Simulation summary

DFT (PBEsol) run on Sc2Ga3AlN6 (P3m1) finished: bulk modulus B0 = 226 GPa
MACE-MPA-0 (machine-learned potential) run on TaMo2N3 (Pmm2) finished: bulk modulus B0 = 408 GPa
MACE-MPA-0 (machine-learned potential) run on CoNiB (Fmmm) finished: bulk modulus B0 = 242 GPa
PET-OMAD-S (machine-learned potential) run on Ru2IrAg (Pmmm) finished: bulk modulus B0 = 229 GPa
Stillinger-Weber (force field) run on Cd2Hg2SSe3 (Pm) finished: bulk modulus B0 = 55 GPa
MACE-MPA-0 (machine-learned potential) run on PtCuSn2 (P-3m1) finished: bulk modulus B0 = 83 GPa
SevenNet-l3i5 (machine-learned potential) run on RhCo4Ni2 (R3m) finished: bulk modulus B0 = 217 GPa
SevenNet-l3i5 (machine-learned potential) run on BaSrCuO3 (Imm2) finished: bulk modulus B0 = 88 GPa
MACE-MPA-0 (machine-learned potential) run on Sr2PbMgNb2O9 (P-3m1) finished: bulk modulus B0 = 131 GPa
PET-MAD-S 1.6 (machine-learned potential) run on SnSi2CGe2 (P3m1) finished: bulk modulus B0 = 86 GPa
MACE-MPA-0 (machine-learned potential) run on Ni3In2Bi2 (C2/m) finished: bulk modulus B0 = 62 GPa
PET-OMat-S (machine-learned potential) run on CdMg2Zn2Te5 (Pm) finished: bulk modulus B0 = 37 GPa
MACE-MPA-0 (machine-learned potential) run on CoCu3 (Cmcm) finished: bulk modulus B0 = 137 GPa
PET-OMAD-S (machine-learned potential) run on Ga2Al5PAs6 (Cm) finished: bulk modulus B0 = 68 GPa
DFT-LDA run on HfZrN2 (P-6m2) finished: bulk modulus B0 = 290 GPa
rigid-ion Morse (force field) run on α-quartz GeO2 (P3121) finished: bulk modulus B0 = 9 GPa [measured: bulk modulus = 39.2 GPa (single crystal, high-pressure single-crystal X-ray diffraction)]
PET-MAD-S 1.6+D3(BJ) (machine-learned potential) run on Bi2Sb2STe2Se3 (Cm) finished: bulk modulus B0 = 32 GPa
PET-OMat-S (machine-learned potential) run on CoOs5 (R32) finished: bulk modulus B0 = 346 GPa
DFT (PBE) run on Bi2TaSbO8 (Immm) finished: bulk modulus B0 = 146 GPa
SevenNet-l3i5 (machine-learned potential) run on CsTiICl2 (P4/mmm) finished: bulk modulus B0 = 26 GPa
rigid-ion Morse (force field) run on BaSrZrO4 (Cmcm) finished: bulk modulus B0 = 115 GPa
PET-MAD-S 1.6 (machine-learned potential) run on Hf5ZrC2N4 (Cmmm) finished: bulk modulus B0 = 219 GPa
PET-OMAD-S (machine-learned potential) run on SrAg4Au (P-6m2) finished: bulk modulus B0 = 79 GPa
PET-MAD-S 1.6 (machine-learned potential) run on Ta2Nb4N3 (C2/m) finished: bulk modulus B0 = 224 GPa